DFT results

[DFT (r2SCAN)] Sr4Pt (P2/m): calculated VBM–CBM gap = 0.00 eV
[DFT-LDA] SrTe (P63/mmc), -2.4% [11-20] uniaxial strain: calculated VBM–CBM gap = 1.65 eV [experimental value: unstrained SrTe (Fm-3m): smallest direct gap 3.6 eV (optical spectroscopy)]
[hybrid DFT (HSE06)] ScIn2AlN4 (R-3m): calculated VBM–CBM gap = 2.92 eV
[HISS] MgIr2 (Fd-3m): calculated VBM–CBM gap = 0.00 eV
[hybrid DFT (HSE06)] MgGeN2 (R-3m): calculated VBM–CBM gap = 3.76 eV [experimental value: MgGeN2 (Pna21): band gap 4.28 eV (film, optical transmittance)]
[hybrid DFT (HSE06)] BaCu2O2 (I41/amd): calculated VBM–CBM gap = 2.61 eV
[DFT (PBEsol)] CdPtIn (F-43m): calculated VBM–CBM gap = 0.00 eV
[hybrid DFT (HSE06)] Al3GaN3P (Cm): calculated VBM–CBM gap = 1.09 eV
[hybrid DFT (HSE06)] ScV2N3 (Immm), using the ScTi2N3 cell parameters: calculated VBM–CBM gap = 0.00 eV
[hybrid DFT (HSE06)] Pb7STe6 (R-3m): calculated VBM–CBM gap = 1.06 eV
[hybrid DFT (HSE06)] NiCu2Sn4 (C2/m), +1% uniaxial strain along [001]: calculated VBM–CBM gap = 0.00 eV
[DFT (r2SCAN)] MoSi2-type Au2Al (I4/mmm), +0.8% uniaxial strain along [110]: calculated VBM–CBM gap = 0.00 eV [experimental value: unstrained Au2Al (phase not stated): band gap 0 eV (metallic, no gap)]
[hybrid DFT (HSE06)] As3AlN4 (R3m): calculated VBM–CBM gap = 0.78 eV
[revM11] Mg3Nb2O8 (R-3m): calculated VBM–CBM gap = 11.93 eV
[hybrid DFT (HSE06)] HfZn2Si (P4/mmm): calculated VBM–CBM gap = 0.00 eV
[hybrid DFT (HSE06)] ScTiCu4GaAl (P4/mmm): calculated VBM–CBM gap = 0.00 eV
[DFT (r2SCAN)] CsCa4P2As (P4/mmm): calculated VBM–CBM gap = 0.98 eV
[DFT (PBEsol)] ZrFeRhGa (F-43m), under an applied pressure of 12 GPa: calculated VBM–CBM gap = 0.00 eV
[hybrid DFT (HSE06)] TaNbCo2Ge2 (P-4m2): calculated VBM–CBM gap = 1.73 eV
[hybrid DFT (HSE06)] Zr2VC3 (P-3m1), using the Ta2VC3 cell parameters: calculated VBM–CBM gap = 0.00 eV
[DFT (r2SCAN)] Ti4GaPb (P-6m2): calculated VBM–CBM gap = 0.00 eV
[hybrid DFT (HSE06)] RhCu4Al5 (P4/m): calculated VBM–CBM gap = 0.00 eV
[hybrid DFT (HSE06)] orthorhombic LaTaO4, +1.5% biaxial strain parallel to (100): calculated VBM–CBM gap = 5.11 eV
[MN15] GaAlN2 (I-42d): calculated VBM–CBM gap = 5.97 eV
[r2SCAN+D3(BJ)] Ti3C2As (P63/mmc): calculated VBM–CBM gap = 0.00 eV
[mBJ] YSH (P-6m2), +0.8% biaxial strain parallel to (11-20): calculated VBM–CBM gap = 2.77 eV
[r2SCAN+SOC] Li2LaS3 (P-3m1): calculated VBM–CBM gap = 0.00 eV
[MS2] RbAuS (P-6m2), using the RbAgS cell parameters: calculated VBM–CBM gap = 0.00 eV
[DFT-LDA] stannite-type Cu2ZnGeS4: calculated VBM–CBM gap = 0.45 eV [experimental value: band gap 2.25 eV (stannite, 300 K, direct)]
[hybrid DFT (HSE06)] Nb2RhNiCu2Al2 (P-4m2): calculated VBM–CBM gap = 0.00 eV
[PBEsol+DMFT] Y2IrNiB2N2 (P-4m2): calculated VBM–CBM gap = 0.00 eV
[hybrid DFT (HSE06)] Mg2Al3InO8 (Cm), on the lattice of Mg2Al3GaO8: calculated VBM–CBM gap = 5.69 eV